| Crystal | Space group | System | Functional | Remark | Result | lab value |
|---|---|---|---|---|---|---|
| scandium aluminum gallium oxide ScAl2GaO6 | R3, no. 146 | - | r2SCAN | doubtful | harmonic average of the effective mass of holes over crystal directions 4.454 m_0 | - |
| SrMgSeTe | R3m, no. 160 | - | revPBE+D3(BJ) | - | bulk elastic modulus 49 GPa | - |
| dicalcium ruthenate (Ca2RuO4) | Cmce, no. 64 | biaxially strained by -1% in the (001) plane | PBEsol | - | mean density of states in a window of roughly ±0.4 eV centred on EF 0.419 states/eV per atom; spin polarization near the Fermi level -12.94 %; largest local spin magnetic moment μ_spin 0.815 Bohr magnetons | unstrained Ca2RuO4 (S-Pbca (insulating)): ordered moment = 1.3 μB (for Ru, neutron powder diffraction) |
| Ba-Ru-Bi compound BaRu2Bi2 | I4/mmm, no. 139 | - | PBE | without LO-TO splitting | maximum zone-center phonon frequency (no LO-TO splitting) 195 cm^-1 | - |
| manganese thallium telluride Mn3TlTe3 | P63/m, no. 176 | - | LDA | - | V/N 21.6 Å³ per atom | - |
| KCo2Zn9 | P6/mmm | at 6 GPa | PBEsol | - | V/N 14.0 Å³ per atom | - |
| W-Al compound WAl2 | Fm-3m, no. 225 | in the unit cell of TaAl2 | revTPSS | - | calculated band gap 0.00 eV | - |
| rocksalt zirconium nitride | - | - | LDA | - | bulk elastic modulus 286 GPa | bulk modulus = 216 GPa (single crystal, from measured single-crystal elastic constants) |
| Ge2Si3 | Imm2 | - | PBE | - | G_Hill 56.97 GPa; E_VRH 137.1 GPa | - |
| Pt4GeSi3 | Pm, no. 6 | +1.6% strain along [010], no Poisson relaxation | PBE | - | mean nearest-neighbour distance 2.447 Å; min. Pt–1NN distance 2.416 Å; longest center-to-vertex distance in the Pt coordination polyhedron 3.059 Å | - |
| TaOTe | Pmn21, no. 31 | pressurized to 2.5 GPa | r2SCAN | - | mean density of states in a window of roughly ±0.2 eV centred on EF 0.577 states/eV per atom | - |
| cuprite-type silver oxide | - | - | LDA | - | lowest optical phonon frequency at Γ (imaginary shown as negative) 30.68 cm^-1 | - |